Computed values

Within r2SCAN, P_S in a sheet of In1 S1 (25% P doping) (remark: doubtful) is found to have an electron affinity of 6.0 eV.

Within PBEsol, Ni_Cu in cubic Au3 Cu1 (Pm-3m) (sublattice concentration 1/8) is found to have a density of states N(E) averaged over approximately EF ± 0.4 eV of 0.369 states/eV per atom.

hexagonal Mo1 Ru1 (P-6m2) was studied in PBE, where its density of states N(E) averaged over approximately EF ± 0.2 eV equals 0.888 states/eV per atom and its average vF equals 5.180 10⁵ m/s.

Within HSE06, Al3InPAs3 (Pm) is found to have a computed max. energy gap near EF of 2.143 eV and a computed energy separation between the highest filled and lowest empty states of 2.143 eV.

Within r2SCAN, Ge_In (site 1 of 3) in monoclinic Al5 In3 N8 (Pm) (sublattice concentration 1/6) is found to have a computed max. energy gap near EF of 1.855 eV and a computed energy separation between the highest filled and lowest empty states of 0.000 eV.

A freestanding sheet of tetragonal H1 Li1 O1 (P4/nmm) (2-layer) was studied in LDA, where its cleavage energy equals 0.3 J/m2.

Within rev-vdW-DF2, a sheet of BN (Fmm2) (3 layers) is found to have a directional harmonic mean hole mass ⟨1/mh*⟩⁻¹ of 0.694 mₑ.

A (110) slab of 3C-SiC (F-43m) (H-terminated 6.2 Å slab) was studied in PBE, where its IP equals 5.2 eV.

Within r2SCAN+D3(BJ), the (10-10) surface of In5GaN6 (P31m) (5.2 Å film) is found to have an electron affinity of 4.7 eV.

In substituting for Mn in beta-Mn2V2O7 (C2/m) (1 in 6) was studied in PBE (remark: not the ground state), where its cell spin magnetic moment equals 26 Bohr magnetons and its largest local spin magnetic moment μ_spin equals 3.820 Bohr magnetons.

Within PBEsol, Hf_Zr (site 1 of 2) in orthorhombic Ru2 Si3 W1 Zr3 (Amm2) (11.1% Hf doping) is found to have a unit-cell edge length a of 3.498 Å, a lattice parameter b of 11.77 Å, a c lattice constant of 6.899 Å, an average nearest-neighbor distance at the 11-coordinate dopant site of 2.857 Å and a change in average atomic volume of -0.265 %.

Within PBE, Pt_Au in orthorhombic Au1 Ga1 (Pnma) (12.5% Pt doping) is found to have a unit-cell edge length a of 6.167 Å, a lattice parameter b of 3.662 Å, a c lattice constant of 6.446 Å, an average nearest-neighbor distance at the 10-coordinate dopant site of 2.825 Å and a change in average atomic volume of -1.777 %.

The (010) surface of Ag4GeCS6 (Cm) (17.7 Å film) was studied in PBE, where its IP equals 5.5 eV.

Within MACE-MPA-0 (machine-learned potential), Cd_Hg in tetragonal Br4 Cu2 Hg1 (I-42m) (sublattice concentration 1/5) is found to have an energy of substitution of -1.1 eV.

Within r2SCAN, Si_N (site 3 of 5) in rhombohedral In1 N5 Sc2 Y2 (R3m) (sublattice concentration 1/15) is found to have a unit-cell edge length a of 3.386 Å, a c lattice constant of 40.86 Å, an average nearest-neighbor distance at the 6-coordinate dopant site of 2.611 Å and a change in average atomic volume of 4.620 %.

A (110) slab of chalcopyrite ZnSnSb2 (8.9 Å thin film) was studied in PBEsol, where its electron affinity equals 4.5 eV.

Within PBE, a (11-20) slab of rhombohedral Bi1 Lu2 P1 (R-3m) (8.0 Å thin film) (remark: doubtful: it includes the strain energy of another functional's geometry) is found to have a surface formation energy of 1.1 J/m2.

Within PBEsol, a (110) slab of cubic Al1 Lu1 Ni1 Re1 (F-43m) (8.9 Å thin film) is found to have an average nearest-neighbour interatomic distance of 2.548 Å, an extent of the slab's atomic coordinates along the surface normal of 8.386 Å and a min. internuclear distance of 2.425 Å.

Within r2SCAN, a (110) slab of monoclinic Mg1 O6 V2 (C2/m) (9.6 Å thin film) is found to have an IP of 7.7 eV.

Within r2SCAN+rVV10, a neutral Mo vacancy in ZrMoSe2Te2 (Pm) (24-atom cell) is found to have a density of states N(E) averaged over approximately EF ± 0.4 eV of 0.579 states/eV per atom.

Within PBE, HfSiO4 (Cmmm) is found to have a volume of 10 Å³/atom. In experiments on HfSiO4 (I41/amd), the volume is 10.73 Å³/atom (diffraction).

Within LDA, Al substituting for Sn in CsRbSnI6 (F-43m) (1 in 4) is found to have a computed max. energy gap near EF of 1.414 eV and a computed energy separation between the highest filled and lowest empty states of 0.000 eV.

Cd2Zn3S3Te2 (R3m) was studied in PET-OMat-S (machine-learned potential), where its elastic stiffness constant C44 equals 18.55 GPa, its ν (Hill average) equals 0.320, its polycrystalline longitudinal elastic wave velocity vl equals 3.883 km/s, its isotropic aggregate VS equals 1.997 km/s and its Debye temperature (elastic) equals 224.2 K.

MoSi2-type Zr2Pd (I4/mmm) was studied in PBEsol, where its heat of formation equals -0.5 eV per atom.

α-Ti was studied in optB88-vdW, where its computed Eg equals 0.0 eV. In the lab, it shows a band gap of 0 eV (a metal, no gap).

Within r2SCAN, Ga substituting for Al in Nb2AlC MAX phase (P63/mmc) (1 in 8) is found to have a unit-cell edge length a of 3.106 Å, a c lattice constant of 13.90 Å, an average nearest-neighbor distance at the 12-coordinate dopant site of 2.981 Å and a change in average atomic volume of -0.072 %.

Neutral Cu_Ru (site 5 of 5) in monoclinic Cu2 Nb1 Ru5 Ta6 (Pm) (28 atoms per supercell) was studied in PBEsol, where its density of states N(E) averaged over approximately EF ± 0.4 eV equals 0.677 states/eV per atom.

The (010) surface of CoPtSi2 (Pmc21) (11.8 Å film) was studied in LDA, where its work function Φ equals 4.9 eV.

A (11-20) slab of rhombohedral Hg5 S3 Te2 (R3m) (8.8 Å thin film) was studied in PBE, where its surface formation energy equals 0.0 J/m2.

A (0001) slab of corundum-type In2S3 (5.9 Å thin film) was studied in rSCAN, where its electron affinity equals 4.4 eV.

Within r2SCAN, neutral V_Zn (site 2 of 3) in tetragonal S1 Te5 Zn6 (P-4m2) (24 atoms per supercell) is found to have an average outward relaxation of the first-neighbor shell around the defect of -0.127 Å and a maximum displacement of a host atom from its unrelaxed position of 0.139 Å.

Within PBEsol, neutral S_i in monoclinic Cr1 K1 P2 S7 (C2) (33 atoms per supercell) is found to have a cell spin magnetic moment of 9 Bohr magnetons and a largest local spin magnetic moment μ_spin of 2.771 Bohr magnetons.